Calculated properties

tetragonal germanium(IV) oxide (-1% (110) biaxial strain) was studied in rigid-ion Morse (force field), where its average volume per atom equals 9 Å^3/atom. Measurements on unstrained GeO2 (P42/mnm) find a volume of 9.26 Å³/atom (diffraction). Within HSE06, VPd$_3$Cu$_2$ intermetallic [No. 123] is found to have an average volume per atom of 14 Å^3/atom. indium scandium oxide (InScO$_2$) [No. 166] was studied in SG4, where its average volume per atom equals 15 Å^3/atom. magnesium molybdenum chloride (MgMoCl$_6$) [No. 148] was studied in TM, where its average volume per atom equals 22 Å^3/atom. In2PAs [I-42d] was studied in LDA, where its average volume per atom equals 26 Å^3/atom. Within r2SCAN+D4, magnesium cadmium zinc oxide (MgCdZnO$_3$) [No. 164] is found to have an average volume per atom of 11 Å^3/atom. Ca2MgNP [P4/mmm] was studied in optPBE-vdW, where its average volume per atom equals 19 Å^3/atom. RbScS2 [P63/mmc] was studied in r²SCAN, where its average volume per atom equals 24 Å^3/atom. As measured, RbScS2 (R-3m) has a volume of 23.98 Å³/atom (293 K, diffraction). SnCdCu$_2$S$_2$Se$_2$ [No. 5] (-0.75% (001) biaxial strain) was studied in LDA, where its average volume per atom equals 22 Å^3/atom. Within rVV10, AsBi2P3 [Cm] is found to have an average volume per atom of 27 Å^3/atom. lithium magnesium zinc hydride (Li$_2$MgZnH$_6$) [No. 146] was studied in HSE06, where its average volume per atom equals 9 Å^3/atom. GaAlS2Se [Cm] was studied in rVV10, where its average volume per atom equals 23 Å^3/atom. Ti$_3$Ir$_2$NiAl$_3$ intermetallic [No. 189] was studied in PBEsol, where its average volume per atom equals 15 Å^3/atom. PbCr2O6 [P-31m] was studied in SOGGA, where its average volume per atom equals 12 Å^3/atom. Within PBEsol, wurtzite-derived Mg$_2$SbN$_3$ (ε_[001] = -1.6%, uniaxial) is found to have an average volume per atom of 13 Å^3/atom. Within HSE06, magnesium mercury selenide (MgHg$_4$Se$_5$) [No. 82] is found to have an average volume per atom of 29 Å^3/atom. Within PET-MAD-S 1.6 (machine-learned potential), Mg$_2$Y$_2$AgAu$_3$ intermetallic [No. 107] is found to have an average volume per atom of 21 Å^3/atom. Within optB88-vdW, D022 VAl3 [I4/mmm] is found to have an average volume per atom of 15 Å^3/atom. Within PET-OMAD-S (machine-learned potential), C54 TiSi2 [Fddd] is found to have an average volume per atom of 14 Å^3/atom. In experiments on TiSi2 (Fddd), the volume is 14.14 Å³/atom (diffraction). Within AM05, AuSn2Sb [R-3m] is found to have an average volume per atom of 25 Å^3/atom. Li2PbF6 [P-31m] was studied in PBEsol, where its average volume per atom equals 11 Å^3/atom. antiperovskite AuCa$_3$N was studied in PET-MAD-S 1.6 (machine-learned potential), where its average volume per atom equals 22 Å^3/atom. In the lab, AuCa3N (Pm-3m) shows a volume of 22.42 Å³/atom (diffraction). francium indium oxide (FrInO$_2$) [No. 122] (ε_[100] = -1%, uniaxial) was studied in r²SCAN, where its average volume per atom equals 22 Å^3/atom. Mn$_5$Fe$_3$ intermetallic [No. 155] was studied in r²SCAN (remark: doubtful), where its average volume per atom equals 13 Å^3/atom. Within MACE-MPA-0 (machine-learned potential), vacancy-ordered double perovskite PdCs$_2$I$_6$ is found to have an average volume per atom of 45 Å^3/atom. Within r²SCAN, GaIn$_3$As$_2$Sb$_2$ [No. 12] is found to have an average volume per atom of 25 Å^3/atom. SnGa$_4$Sb$_2$Te [No. 121] was studied in PET-OMat-S (machine-learned potential), where its average volume per atom equals 31 Å^3/atom. Within PBEsol, radium beryllium phosphide (RaBe$_2$P$_2$) [No. 139] is found to have an average volume per atom of 18 Å^3/atom. Ti$_3$Zn$_2$In intermetallic [No. 123] was studied in MACE-MPA-0 (machine-learned potential), where its average volume per atom equals 17 Å^3/atom. zirconium platinum sulfide (Zr$_2$PtS$_6$) [No. 164] was studied in LDA, where its average volume per atom equals 20 Å^3/atom. GaIBr [No. 12] was studied in LDA, where its average volume per atom equals 33 Å^3/atom. magnesium platinum arsenide (MgPt$_5$As) [No. 123] was studied in r2SCAN+D3(BJ), where its average volume per atom equals 16 Å^3/atom.